formula; symmetry; case; theory; remark; net spin moment [Bohr magnetons per atom]; measured
CeRuFe; Imma, orthorhombic; -; PBEsol; -; 0.5; -
H6NiO3F3; R3m, rhombohedral; -; AM05; -; 0.1; -
Co2NiCu; P2_1/m, monoclinic; +3% uniaxial deformation along [100]; SOGGA; -; 0.9; -
Fe5Sn2Si; Cmmm, orthorhombic; -; r2SCAN; "not the ground state; doubtful: it relaxed to a cell whose proportions differ from the given one's by over 8%"; 1.2; -
SrMnSeO6; P312, trigonal; -; HSE06; -; 0.3; -
C8H28F6N2O4V2; P-1; at 2 GPa; LDA; -; 0.0; -
Mn3Fe2Ni2; Imm2, orthorhombic; external pressure of 10 GPa; HSE06; -; 2.6; -
CoNi; Pmma; at 20 GPa; r²SCAN-L; -; 1.2; CoNi (alloy, Fm-3m) at ambient pressure: saturation moment per atom 1.235 μB (magnetic induction)
NpNi2Ge2; P4/mmm, tetragonal; +1% uniaxial deformation along [001]; PBEsol+SOC; doubtful; 0.3; -
FeNi9Cu2; P4/mmm, tetragonal; +2.4% uniaxial deformation along [001]; PBEsol+SOC; -; 0.6; -
PuAl; P4/mmm; -; PBEsol+SOC; -; 2.3; -
V2NbSe4Te2; P-6m2, hexagonal; -; mBEEF; -; 0.3; -